Computed values

Cd3Zn3C2Te2 [Cmm2, no. 35] by DFT (PBE) => volume 21 Å³/atom
Pb7Ge3Sn4 [R3m, no. 160], at 1.5 GPa by DFT (PBEsol) => volume 34 Å³/atom
Ga2AlInS6 [Cm, no. 8] by DFT (PBE) => mean first-shell distance at the S site 2.408 Å
In3AlO6 [R3, no. 146] by HSE06@PBE => theoretical lowest direct band-gap energy E_dir 3.212 eV
AlBAs2 [Amm2, no. 38] by PBE+D3(BJ) => formation energy per atom 0.5 eV atom⁻¹
Zn3SSe2 [P3m1, no. 156], ε = +1% along [1-100], all other strain components zero by DFT (PBEsol) => lowest zone-center optical phonon frequency (negative if imaginary) 48.35 1/cm
GaAl3N4 [P-43m, no. 215] by DFT (PBEsol) => arithmetic mean of the Voigt and Reuss shear moduli 115.7 GPa, E_VRH 290.7 GPa, elastic tensor component C11 284.3 GPa, elastic tensor component C12 155.9 GPa, elastic tensor component C44 171.6 GPa
Ti4CrFe2Cu [R3m, no. 160] by DFT (PBE) => theoretical bandgap energy 0.0 eV
SnSi7C8 [Cm, no. 8], uniaxially strained by -1.5% along [001] by DFT-LDA => hole effective mass m_h* harmonically averaged over directions 0.773 m₀
wurtzite AlN [P63mc], at 3 GPa by DFT (PBE) => average electron effective mass 0.30 m₀
GeSiO4 [Ima2, no. 46] by HSE06@PBE => theoretical lowest direct band-gap energy E_dir 6.142 eV
SnGeO2 [P4/nmm, no. 129], (001)-plane biaxial strain: +1.6%, cell clamped out of plane by rev-vdW-DF2 => E(ε) − E(0) 4.338 meV/atom, mean in-plane stress σ_∥ (positive = tensile) 2.929 GPa
PbGe11 [P3m1, no. 156] by GFN1-xTB (tight binding) => N(E) within ~0.4 eV of E_F 0.126 states/eV per atom
Sn4S4SeTe3 [R3m] by PET-MAD-S 1.6 (machine-learned potential) (remark: without LO-TO splitting) => ω_max(Γ) 298 1/cm
Mg3NH3 [Pm-3m, no. 221] by PET-OMat-S (machine-learned potential) => volume 11 Å³/atom
Ta2Co [I4/mcm] by EAM (force field) => volume 16 Å³/atom [measured: volume 15.49 Å³/atom (diffraction)]
Hf2NP [R-3m, no. 166] by r2SCAN+rVV10 => N(E) within ~0.2 eV of E_F 0.196 states/eV per atom, Fermi velocity averaged over the Fermi surface 4.336 10⁵ m/s
Sn2Ge5Si [R3m, no. 160], (0001) plane strained biaxially by -2% by GFN1-xTB (tight binding) => E(ε) − E(0) 5.955 meV/atom, mean in-plane stress σ_∥ (positive = tensile) -1.739 GPa
MgSnO3 [R32, no. 155], uniaxially strained by +2.4% along [11-20] by rigid-ion Morse (force field) => volume 11 Å³/atom
InGaP2 [Aem2, no. 39] by DFT (PBE) => formation energy per atom -0.3 eV atom⁻¹
H2SnWO6 [R-3, no. 148] by DFT (PBEsol) => formation energy per atom -1.5 eV atom⁻¹
HfZr2WF12 [R-3m, no. 166], uniaxially strained by -0.75% along [1-100] by PET-OMat-S (machine-learned potential) => volume 19 Å³/atom
K2NiF4-type Ca2SiO4 [I4/mmm, no. 139] by SevenNet-0 (machine-learned potential) => volume 11 Å³/atom [measured: Ca2SiO4 (P21/c): volume 14.02 Å³/atom (298 K, diffraction)]
WMoS3Se, freestanding sheet, uniaxial strain of +1.6% in the sheet plane, transverse to the shortest primitive vector by r2SCAN meta-GGA => average electron effective mass 0.37 m₀
W2CoNi [Pmmm] by PET-OMat-S (machine-learned potential) => volume 13 Å³/atom
Ga2B3N4As [R3m, no. 160], (0001) plane strained biaxially by -1.2% by PBE+D3(BJ) => volume 9 Å³/atom
CuInTe2 [R3m, no. 160], (0001) plane strained biaxially by -0.8% by DFT (PBEsol) => strain along the (0001) plane normal 0.541 %
InCrV2O8 [C2/m, no. 12], (001) plane strained biaxially by -3% by DFT (PBE) => largest on-site spin moment 2.828 μ_B
NiGe2 [Cmce, no. 64], (001) plane strained biaxially by -2% by rVV10 => N(E) within ~0.4 eV of E_F 0.359 states/eV per atom
Mo3VS7Se [Cm], +1.12% shear strain between [001] and [010] by PBE+D3(BJ) => theoretical bandgap energy 0.0 eV
GeIn2S2Te2, sheet, on the lattice of GeBi2S2Te2 by DFT (PBEsol) => N(E) within ~0.2 eV of E_F 0.259 states/eV per atom
GeP, freestanding sheet, +1.2% equibiaxial in-plane strain by PET-OMat-S (machine-learned potential) => E(ε) − E(0) 2.291 meV/atom, mean in-plane stress (σ_xx + σ_yy)/2 (negative in compression) 1.000 N/m